Volume: calculated and measured

VO(AsO4) (P21/c): calculated: r2SCAN 12.16 Å³/atom; r2SCAN+rVV10 11.73 Å³/atom; PBE+U 13.88 Å³/atom | experiment: 11.92 Å³/atom (298 K, diffraction)
lizardite Mg3Si2O5(OH)4 (P63cm): calculated: r2SCAN+rVV10 9.76 Å³/atom | experiment: 9.89 Å³/atom (diffraction)
LiBa2OsO6 (Fm-3m): calculated: PBEsol 13.04 Å³/atom; r2SCAN 13.28 Å³/atom; r2SCAN+U 13.3 Å³/atom | experiment: 13.31 Å³/atom (diffraction)
CaGa2O4 (Pna21): calculated: PBEsol 12.96 Å³/atom; PBE0 13.15 Å³/atom; HSE06 13.17 Å³/atom | experiment: 12.69 Å³/atom (diffraction)
NaYb(CO3)F2 (Pnma): calculated: r2SCAN 12.21 Å³/atom | experiment: 12.27 Å³/atom (298 K, diffraction)
CdCrO4 (C2/m): calculated: r2SCAN 14.59 Å³/atom | experiment: 14.51 Å³/atom (diffraction)
C5H4ClNO3S (P21/c): calculated: r2SCAN+rVV10 10.62 Å³/atom | experiment: 11.09 Å³/atom (293 K, diffraction)
Na3BN2 (P21/c): calculated: r2SCAN 13.59 Å³/atom; r2SCAN+rVV10 13.44 Å³/atom; PBEsol 13.67 Å³/atom | experiment: 13.87 Å³/atom (diffraction)
C10H8I2N2Zn (C2/c): calculated: r2SCAN+rVV10 13.81 Å³/atom | experiment: 13.98 Å³/atom (100 K, diffraction)
YInO3 (P63cm): calculated: LDA 13.49 Å³/atom; PBEsol 13.87 Å³/atom; PBE0 13.93 Å³/atom | experiment: 13.86 Å³/atom (diffraction)
L12 Ti3Au: calculated: PBEsol 16.23 Å³/atom; PBE 16.9 Å³/atom; r2SCAN 16.65 Å³/atom | experiment: 17.83 Å³/atom (diffraction)
K3Al4(PO4)2F9 (P21/m): calculated: r2SCAN 12.56 Å³/atom | experiment: 12.53 Å³/atom (293 K, diffraction)